According to EAM (force field), orthorhombic CuZr (space group Cmcm, No. 63) (+1.5% biaxial strain parallel to (100)) (remark: doubtful: it relaxed to a cell whose proportions differ from the given one's by over 8%) has a volume per atom of 19 Å3/atom.

At the PET-OMat-S (machine-learned potential) level, trigonal gallium phosphate (GaPO$_4$) (space group P3$_1$21, No. 152) (at p = 15 GPa) shows a volume per atom of 11 Å3/atom. In the lab, GaPO4 (C2221) at ambient pressure shows a volume of 13.89 Å³/atom (diffraction).

At the DFT-PBE level, rock salt chromium nitride (remark: not the ground state) shows a volume per atom of 9 Å3/atom. As measured, it has a volume of 8.92 Å³/atom (diffraction).

At the MS2 level, SnGe (space group Pmma) (at 6 GPa) shows a volume per atom of 26 Å3/atom.

According to DFT-PBEsol, trigonal Al$_3$NPAs (space group P3m1, No. 156) (+2% biaxial strain parallel to (0001)) has a volume per atom of 18 Å3/atom.

At the DFT-PBEsol level, tetragonal AgAuMn$_2$As$_2$ (space group P$\bar{4}$m2, No. 115) shows a volume per atom of 17 Å3/atom.

According to BLYP, trigonal CaMn$_2$Sb$_2$ (space group P$\bar{3}$m1, No. 164) has a volume per atom of 27 Å3/atom.

At the DFT-PBE level, ruthenium (Ru) (+1.5% biaxial strain parallel to (10$\bar{1}$0)) shows a volume per atom of 14 Å3/atom. Experiment gives unstrained Ru (P63/mmc) a volume of 13.55 Å³/atom (diffraction).

At the DFT-PBE level, tetragonal TiV$_4$Si$_3$ (space group I4/mcm, No. 140) (-1.2% biaxial strain parallel to (001)) shows a volume per atom of 13 Å3/atom.

According to DFT-PBEsol, tetragonal Lu$_2$ScInN$_4$ (space group I$\bar{4}$m2, No. 119) (-0.75% biaxial strain parallel to (110)) has a volume per atom of 12 Å3/atom.

According to DFT-PBEsol, hexagonal SrIn$_2$P$_2$ (space group P6$_3$/mmc, No. 194) has a volume per atom of 26 Å3/atom. Measurements on it find a volume of 25.86 Å³/atom (90 K, diffraction).

According to DFT-r2SCAN, monoclinic CdHgTe$_2$ (space group Cm, No. 8) (Cm ordered phase, 39% dissimilar pairs) has a volume per atom of 35 Å3/atom.

At the PET-OMAD-S (machine-learned potential) level, trigonal TaSi$_3$C$_3$Sn (space group P3m1, No. 156) shows a volume per atom of 14 Å3/atom.

At the PET-OMat-S+D3(BJ) (machine-learned potential) level, Ta2NbAsO10 (space group Amm2) (-1.5% biaxial strain in the (001) plane) shows a volume per atom of 16 Å3/atom.

According to MACE-MPA-0 (machine-learned potential), orthorhombic KLi$_2$AuO$_2$ (space group Imm2, No. 44) has a volume per atom of 16 Å3/atom.

According to MACE-MPA-0 (machine-learned potential), monoclinic Ta$_2$V$_2$CN$_3$ (space group C2/m, No. 12) has a volume per atom of 10 Å3/atom.